DFT results

1. Cd3PAs [Cmme]: PET-MAD-S 1.6 (machine-learned potential) compression modulus 57 GPa
2. ordered In0.5Al0.5P0.75As0.25 [Pm]: MACE-MPA-0 (machine-learned potential) compression modulus 78 GPa
3. ordered InP0.6As0.4 [I-4m2]: LDA compression modulus 66 GPa
4. PbGe [F-43m]: vdW-DF-cx compression modulus 39 GPa
5. CoNi4Si10 [I4/m]: LDA compression modulus 173 GPa
6. ordered ZnS0.8Se0.2 [Cm]: MACE-MPA-0 (machine-learned potential) compression modulus 68 GPa
7. ScAlO3 [Pm-3m]: PBE compression modulus 201 GPa [experimental value: ScAlO3 (GdFeO3-type perovskite, Pnma): bulk modulus = 218 GPa (isothermal, from high-pressure compression)]
8. BaCaMg4P4 [P2/m]: PET-OMat-S (machine-learned potential) compression modulus 53 GPa
9. Hf3Si3P8 [C2]: PET-OMat-S+D3(BJ) (machine-learned potential) compression modulus 77 GPa
10. NbW2 [I4/mmm]: PET-OMAD-S (machine-learned potential) compression modulus 242 GPa
11. cubic perovskite GeTiO3: MACE-MPA-0 (machine-learned potential) compression modulus 157 GPa
12. Ru5Ni [P-6m2]: MACE-MPA-0 (machine-learned potential) compression modulus 304 GPa
13. YSc2InN4 [I-4m2]: MACE-MPA-0 (machine-learned potential) compression modulus 182 GPa
14. ZnTe [F-43m]: LDA compression modulus 56 GPa [experimental value: bulk modulus = 50.6 GPa (zinc blende (ZnTe-I), powder, high-pressure XRD)]
15. half-Heusler TiNiGe [F-43m]: rSCAN compression modulus 162 GPa
16. TaP [P-62m]: PET-OMat-S (machine-learned potential) compression modulus 161 GPa [experimental value: TaP (I41md): bulk modulus = 225 GPa (synchrotron XRD in a diamond anvil cell)]
17. B4P2AsSb [Pmm2]: PBEsol compression modulus 143 GPa
18. Rh3AgB4 [Pmm2]: PET-OMAD-S (machine-learned potential) (remark: doubtful: it relaxed to a cell whose proportions differ from the given one's by over 8%) compression modulus 247 GPa
19. ordered Ge0.125Si0.875 [Pm]: PBE compression modulus 85 GPa
20. ordered Ta0.5Nb0.5C [P-3m1]: SevenNet-l3i5 (machine-learned potential) compression modulus 269 GPa
21. ordered GaP0.5As0.5 [R3m]: LDA compression modulus 82 GPa
22. ordered CuMnAs0.5Sb0.5 [P4mm]: PET-OMat-S (machine-learned potential) compression modulus 65 GPa
23. GaBSb2 [P3m1]: LDA compression modulus 74 GPa
24. ordered Sn0.5Si0.5O2 [Cmmm], on the lattice of SnGeO4: PET-OMat-S (machine-learned potential) compression modulus 137 GPa
25. ordered Zr0.5Hf0.5O2 [Cmmm]: PBEsol (remark: doubtful) compression modulus 220 GPa
26. KSbO2 [R-3m]: PBEsol compression modulus 79 GPa
27. B3 BeSe: PBEsol+D3 compression modulus 82 GPa [experimental value: bulk modulus = 92.2 GPa (zinc blende (B3), powder, 300 K)]
28. TaMo3C4 [Pm-3m]: PBEsol compression modulus 354 GPa
29. WMoN2 [P3m1]: PET-OMat-S (machine-learned potential) compression modulus 367 GPa
30. MoSSe [P3m1]: optB88-vdW compression modulus 49 GPa
31. InSb: PET-MAD-S 1.6 (machine-learned potential) compression modulus 44 GPa [experimental value: bulk modulus = 47 GPa (zincblende)]
32. TiSiO4 [F-43m]: PBE compression modulus 110 GPa